DFT results

| Crystal | Space group | System | Functional | Remark | Result | experiment |
|---|---|---|---|---|---|---|
| KBiTi2O6 | P4/mmm, No. 123 | - | HSE03 | - | computed minimum direct band gap 3.430 eV | K0.5Bi0.5TiO3 (alloy, P4mm): optical gap 3.01 eV (ceramic, direct-gap Tauc plot, UV-visible Tauc plot) |
| Al3SbAs2 | P3m1 | - | PET-OMAD-S (machine-learned potential) | - | C44 29.77 GPa | - |
| LaYAl2O6 | R32, No. 155 | biaxially strained by +1% in the (0001) plane | HSE06@PBE | - | computed minimum direct band gap 6.752 eV | - |
| HgMg2SeTe2 | P3m1 | +1.2% biaxial strain in the (0001) plane | GGA-PBEsol | without LO-TO splitting | ω_max(Γ) 283 1/cm | - |
| zinc-blende indium phosphide | - | biaxially strained by +2% in the (001) plane | GGA-PBE | - | volume 27.0 Å³ per atom | unstrained InP (F-43m): volume 25.41 Å³/atom (diffraction) |
| PbCd4S5 | I4/mmm, No. 139 | - | GGA-PBEsol | - | ΔEf -0.51 eV per atom | - |
| Ga3Al3N5P | Cm | - | PBE+D4 | - | density of states within about 0.4 eV of the Fermi energy 0.017 states/eV per atom | - |
| Si5C4Ge | I-4m2 | - | r²SCAN | - | ΔEf -0.04 eV per atom | - |
| MoSe2 | - | sheet, on the lattice of MoS2 | GGA-PBE | - | ionisation energy 5.12 eV | - |
| zinc-blende germanium carbide | - | ε = +3.6% along [111], all other strain components zero | PET-OMAD-S (machine-learned potential) | - | strain energy 18.85 meV/atom; axial stress under uniaxial loading (tensile positive) 13.62 GPa | - |
| Li2CuMn3O8 | R-3m, No. 166 | - | MACE-MPA-0 (machine-learned potential) | - | volume 10.4 Å³ per atom | - |
| ordered Sr0.5Ca0.5CuSe2 | P4/mmm, No. 123 | - | GGA-PBE | - | unit cell dimension a 4.897 angstrom; c-axis lattice parameter 8.160 angstrom; density 4.843 g/cm^3; mean nearest-neighbour distance 2.643 angstrom; distance from calcium to the closest atom in its first coordination shell 3.131 angstrom; largest Ca–ligand distance in the first coordination shell 3.131 angstrom | - |
| MnFeCo2Ni4 | Pmm2, No. 25 | -2% axial strain in the [100] direction | r²SCAN | - | net magnetization 1.61 μ_B/atom | - |
| beta-germanium nitride | - | -0.8% axial strain in the [0001] direction | GGA-PBE | - | computed bandgap 1.84 eV | - |
| ScZnAlO4 | R3m | -2.4% biaxial strain in the (0001) plane | rigid-ion Morse (force field) | - | strain energy 12.39 meV/atom; average in-plane stress (σxx + σyy)/2 (tensile > 0) -8.111 GPa | - |
| RuCo2PdSi8 | Pmmm, No. 47 | under an applied pressure of 12 GPa | GGA-PBEsol | - | largest Si–ligand distance in the first coordination shell 2.640 angstrom; relative change in volume ΔV/V0 -5.918 % | - |
| Fe3NiN | Pm-3m | - | GGA-PBEsol | - | density of states within about 0.2 eV of the Fermi energy 1.072 states/eV per atom; spin polarisation near the Fermi level -45.76 %; largest local magnetic moment (spin contribution) 2.095 Bohr magnetons | - |
| Pb3GeSe4 | Pm-3m | on the lattice of Ba3GeSe4 | GGA-PBEsol | - | Voigt-Reuss-Hill Poisson ratio ν_VRH 0.137; polycrystalline longitudinal sound velocity 2.729 km/s; polycrystalline transverse sound velocity 1.771 km/s; θD from the mean sound velocity 181.1 K | - |
| iron triantimonide (FeSb3) | Im-3, No. 204 | - | MACE-MPA-0 (machine-learned potential) | - | volume 23.8 Å³ per atom | - |
| anti-Ruddlesden-Popper Sr4Sb2O | I4/mmm | on the lattice of Sr4Bi2O | GGA-PBEsol | - | lowest zone-center optical phonon frequency (negative if imaginary) -62.45 1/cm | - |
| Fe2PtNi | Cmmm | -1% uniaxial strain along [001] | LDA | - | density of states within about 0.2 eV of the Fermi energy 0.706 states/eV per atom; Fermi velocity averaged over the Fermi surface 3.833 10⁵ m/s; spin polarisation near the Fermi level -36.76 %; largest local magnetic moment (spin contribution) 2.658 Bohr magnetons | - |
| BAlPSb | R3m, No. 160 | under an applied pressure of 4 GPa | RPBE+SOC | - | density of states within about 0.2 eV of the Fermi energy 0.305 states/eV per atom; Fermi velocity averaged over the Fermi surface 9.412 10⁵ m/s | - |
| CuCr2Se4 | Fd-3m, No. 227 | -0.8% axial strain in the [001] direction | GGA-PBE | - | density of states within about 0.4 eV of the Fermi energy 0.327 states/eV per atom; spin polarisation near the Fermi level 62.92 %; largest local magnetic moment (spin contribution) 2.975 Bohr magnetons | unstrained CuCr2Se4 (spinel, Fd-3m): ordered moment 2.8079 μB (for Cr, 4.2 K, B site) |
| ZrTaSi4 | F222, No. 22 | - | PET-OMat-S (machine-learned potential) | - | ΔEf -0.49 eV per atom | - |
| cesium manganese chloride (CsMnCl3) | R-3m, No. 166 | - | GGA-PBEsol | not the ground state | largest local magnetic moment (spin contribution) 4.422 Bohr magnetons | - |
| CdHgS2 | P3m1 | +0.8% biaxial strain in the (10-10) plane | LDA | - | strain energy 0.753 meV/atom; average in-plane stress (σxx + σyy)/2 (tensile > 0) 0.612 GPa | - |
| tetragonal strontium magnesium tungstate | - | - | LDA | - | computed minimum direct band gap 3.040 eV | optical gap 3.6 eV (onset of absorption, approximate) |
| FeIrP | Amm2, No. 38 | -3% biaxial strain in (001), no Poisson relaxation | GGA-PBE | - | largest local magnetic moment (spin contribution) 2.282 Bohr magnetons; average in-plane stress (σxx + σyy)/2 (tensile > 0) -17.54 GPa | - |
| LaLuAl2O6 | P-3m1 | +2.25% biaxial strain in the (11-20) plane, other dimensions held | GGA-PBE | - | hole effective mass (harmonic mean over directions) 1.886 mₑ; strain energy 13.58 meV/atom; average in-plane stress (σxx + σyy)/2 (tensile > 0) 7.480 GPa | - |
| MgSn5O6 | P4mm | - | r2SCAN+D3(BJ) | - | ΔEf -1.60 eV per atom | - |
| RuPt | P-6m2 | at 8 GPa | GGA-PBEsol | - | density of states within about 0.2 eV of the Fermi energy 1.299 states/eV per atom; Fermi velocity averaged over the Fermi surface 3.798 10⁵ m/s | - |
| Ru2PtAg | P3m1, No. 156 | +3% biaxial strain in (0001), no Poisson relaxation | r²SCAN | - | mean nearest-neighbour distance 2.706 angstrom; distance from silver to the closest atom in its first coordination shell 2.829 angstrom; largest Ag–ligand distance in the first coordination shell 2.960 angstrom | - |